Computed values

compound & space group & system & functional & remark & result & experiment \\
\hline
SnSi2Ge3 & P3m1 & -0.5% biaxial strain in the (0001) plane & DFT (PBEsol) & - & lattice constant a 4.028 Å; lattice constant c 9.995 Å; density 4.643 g/cm³; mean distance to the nearest neighbour 2.445 Å; shortest distance from Si to its first shell of neighbours 2.407 Å; longest distance from Si to its first shell of neighbours 2.594 Å & - \\
As$_3$BaW & C2/m & - & PET-OMAD-S (machine-learned potential) & - & shear modulus (Hill average) 20.34 GPa; Young's modulus (Hill average) 52.78 GPa; Poisson's ratio (Hill average) 0.297; longitudinal speed of sound in a polycrystal 3.300 km/s; transverse speed of sound in a polycrystal 1.772 km/s; elastic Debye temperature 194.0 K & - \\
Sr2PbSiCl2 & C2/c & - & DFT (LDA) & doubtful: it includes the strain energy of another functional's geometry & energy of mixing from Sr3SiCl2 and Pb3SiCl2 in the Immm structure -162.7 meV/atom & - \\
Al$_3$GaGeO$_8$ & Cm & - & SevenNet-l3i5 (machine-learned potential) & - & shear modulus (Hill average) 84.62 GPa; Young's modulus (Hill average) 216.5 GPa; highest zone-centre vibration of the computed cell 847.6 cm⁻¹; energy of mixing from Ga4GeO8 and Al4GeO8 in the C2/m structure 9.803 meV/atom; Poisson's ratio (Hill average) 0.279; longitudinal speed of sound in a polycrystal 8.061 km/s & - \\
HfS$_4$Zr & P2/m & -2% uniaxial strain along [010] & rVV10 & - & volume 23 Å³/atom & - \\
NbMoN & P4/nmm & - & r2SCAN+SOC & - & density of states within about 0.2 eV of the Fermi level 0.291 states/eV per atom & - \\
SrMoO4 & R-3m & on the lattice of SrUO4 & PBEsol+U & without LO-TO splitting & highest zone-center phonon frequency 752 cm-1 & unstrained SrMoO4 (I41/a): highest zone-centre phonon = 888 cm⁻¹ (spontaneous Raman) \\
CuRuTa$_2$ & Cmmm & - & SevenNet-0 (machine-learned potential) & doubtful: it relaxed to a cell whose proportions differ from the given one's by over 8% & shear modulus (Hill average) 28.14 GPa; Young's modulus (Hill average) 80.62 GPa; Poisson's ratio (Hill average) 0.432; longitudinal speed of sound in a polycrystal 4.132 km/s; transverse speed of sound in a polycrystal 1.425 km/s; elastic Debye temperature 192.3 K & - \\
Pt10CuNi & Imm2 & - & DFT (PBEsol) & - & bulk modulus 265 GPa & - \\
FeCoSi4 & I422 & - & DFT (PBEsol) & - & elastic constant C33 370.1 GPa; elastic constant C44 105.0 GPa; highest zone-centre vibration of the computed cell 442.8 cm⁻¹; Poisson's ratio (Hill average) 0.255; longitudinal speed of sound in a polycrystal 8.164 km/s; transverse speed of sound in a polycrystal 4.682 km/s & - \\
Cd2SSe & I41/amd & at 2 GPa & r2SCAN+D4 & - & calculated smallest direct gap 1.109 eV & - \\
BrLu$_3$O$_4$ & P4/mmm & - & DFT (PBEsol) & doubtful & hole mass (harmonic mean over directions) 1.203 m_e & - \\
AgIn$_2$LaZn & I4mm & on the lattice of MgLaZnIn2 & WC & - & density of states within about 0.2 eV of the Fermi level 0.535 states/eV per atom & - \\
Se$_4$Sn$_2$TaTe$_2$ & C2/m & +1% biaxial strain in the (001) plane & r2SCAN+D3(BJ) & without LO-TO splitting & highest zone-center phonon frequency 216 cm-1 & - \\
AsISe & P2$_1$/m & - & HSE06+D3(BJ) & - & bulk modulus 24 GPa & - \\
HfO$_8$TiZr$_2$ & I$\bar{4}$2m & +1% biaxial strain in the (001) plane & DFT (PBEsol) & - & calculated band gap 3.4 eV & - \\
PdPtS$_8$Sn$_2$ & P$\bar{1}$ & +3.6% biaxial strain in the (100) plane, other dimensions held & r2SCAN0 & - & calculated band gap 1.8 eV & - \\
CdCu$_2$Ru$_2$Zn$_3$ & Fmmm & - & WC & - & density of states within about 0.2 eV of the Fermi level 0.419 states/eV per atom & - \\
BaClHS & P6$_3$mc & - & DFT (PBEsol) & - & calculated band gap 3.4 eV & - \\
PNS & I212121 & - & MACE-MPA-0 (machine-learned potential) & - & volume 18 Å³/atom & - \\
Si7C & Pmm2 & on the lattice of Ge7C & DFT (r2SCAN) & - & mean distance to the nearest neighbour 2.223 Å; mean distance from the Si site to its first shell of neighbours 2.363 Å & - \\
CaSe$_2$Y & P4/mmm & - & DFT (PBEsol) & - & elastic constant C13 16.89 GPa; elastic constant C33 173.2 GPa; elastic constant C44 29.00 GPa; Poisson's ratio (Hill average) 0.244; longitudinal speed of sound in a polycrystal 5.045 km/s; transverse speed of sound in a polycrystal 2.935 km/s & - \\
AsAuCaSr & F$\bar{4}$3m & - & DFT (PBEsol) & without LO-TO splitting & highest zone-center phonon frequency 161 cm-1 & - \\
Li$_3$Tl & Fm$\bar{3}$m & -0.5% biaxial strain in the (111) plane & SCAN & - & density of states within about 0.2 eV of the Fermi level 0.359 states/eV per atom; mean Fermi velocity 9.094 10⁵ m/s; energy relative to the unstrained cell 0.233 meV/atom; mean in-plane stress, positive in tension -0.347 GPa & - \\